DFT results

TiHf2NbO8 (Cmm2) by r2SCAN → largest spin moment on one atom 0.373 μB
cubic Laves phase LuAl2 (Fd-3m), +1.5% biaxial strain in the (001) plane, other dimensions held by PBE → mean distance to the nearest neighbour 2.918 Å, shortest distance from Lu to its first shell of neighbours 3.225 Å, longest distance from Lu to its first shell of neighbours 3.393 Å
YAgCs<sub>2</sub>I<sub>6</sub> (P4/mmm, tetragonal) by r2SCAN → volume 45.7 Å³/atom
K2Sn2Se5 (C2/c), at 1.5 GPa by PBEsol → hole mass (harmonic mean over directions) 0.915 m_e
FePSe3 (R-3), -0.5% biaxial strain in the (0001) plane by PBE+D3(BJ) (remark: doubtful) → strain normal to the (0001) plane 0.982 %
Al<sub>2</sub>AgCo (P4/mmm, tetragonal), +1% uniaxial strain along [001] by MACE-MPA-0 (machine-learned potential) (remark: without LO-TO splitting) → highest zone-center phonon frequency 338 cm-1
CdCl2-type nickelous chloride, -3% biaxial strain in the (0001) plane by LDA+U → largest spin moment on one atom 1.663 μB; vs experiment: unstrained NiCl2 (R-3m): ordered moment = 2.11 μB (for Ni)
Cr<sub>2</sub>NiCdO<sub>6</sub> (P1, triclinic) by PBE+U → largest spin moment on one atom 2.280 μB
SiZrSnS<sub>6</sub> (P3m1, trigonal) by PBEsol → density of states within about 0.2 eV of the Fermi level 0.329 states/eV per atom
PtNiAl2 (P4/mmm), +1.12% shear strain between [010] and [001] by CHGNet 0.3.0 (machine-learned potential) → energy relative to the unstrained cell 0.276 meV/atom, shear stress 0.582 GPa
K2Se (P63/mmc), at 0.5 GPa by PBE → mean electron effective mass 0.25 m_e
Si<sub>2</sub>GeSn (P-4m2, tetragonal) by PBEsol → lowest optical phonon at the zone centre (negative if imaginary) 71.28 cm⁻¹
AlBiSc<sub>2</sub>O<sub>6</sub> (R3, rhombohedral) by PBE → volume 12.2 Å³/atom
NiCoSi<sub>4</sub> (R-3m, rhombohedral), +0.5% uniaxial strain along [1-100] by SevenNet-0 (machine-learned potential) → energy relative to the unstrained cell 0.054 meV/atom, uniaxial stress, positive in tension 0.245 GPa
TiSn3S4Se4, sheet by PBE (remark: doubtful) → electron affinity 5.86 eV
Hf<sub>3</sub>S<sub>4</sub>Se<sub>2</sub> (P3m1, trigonal) by GW (G0W0 from PBE) → calculated band gap 1.24 eV
TiZrBa<sub>2</sub>O<sub>6</sub> (P4mm, tetragonal), -3% biaxial strain in the (001) plane by PET-MAD-S 1.6 (machine-learned potential) → volume 13.5 Å³/atom
AlCu<sub>2</sub>Pt (Cmmm, orthorhombic), on the lattice of NiCu2Al by PBE → mean distance to the nearest neighbour 2.541 Å, mean distance from the Pt site to its 12 nearest neighbours 2.592 Å
FeBr<sub>3</sub> (iron tribromide) (R-3, rhombohedral), -1.2% biaxial strain in the (0001) plane by rVV10 → strain normal to the (0001) plane 0.640 %
PbCo<sub>3</sub>N (Pm-3m, cubic) by PBEsol → bulk modulus 172 GPa
Ga<sub>3</sub>PSb<sub>2</sub> (I-4m2, tetragonal), on the lattice of Ga3AsSb2 by HSE06 → calculated band gap 0.66 eV
Ge<sub>2</sub>Ga<sub>2</sub>Se<sub>5</sub> (P-3m1, trigonal), at 2 GPa by rev-vdW-DF2 → volume 21.3 Å³/atom
SnSi<sub>7</sub> (R3m, rhombohedral), -1% biaxial strain in the (0001) plane by PET-OMAD-S (machine-learned potential) → energy relative to the unstrained cell 2.229 meV/atom, mean in-plane stress, positive in tension -1.667 GPa
Zr<sub>2</sub>GeSiO<sub>8</sub> (I-4, tetragonal), -1.6% uniaxial strain along [100] by HSE06@PBE → calculated smallest direct gap 6.271 eV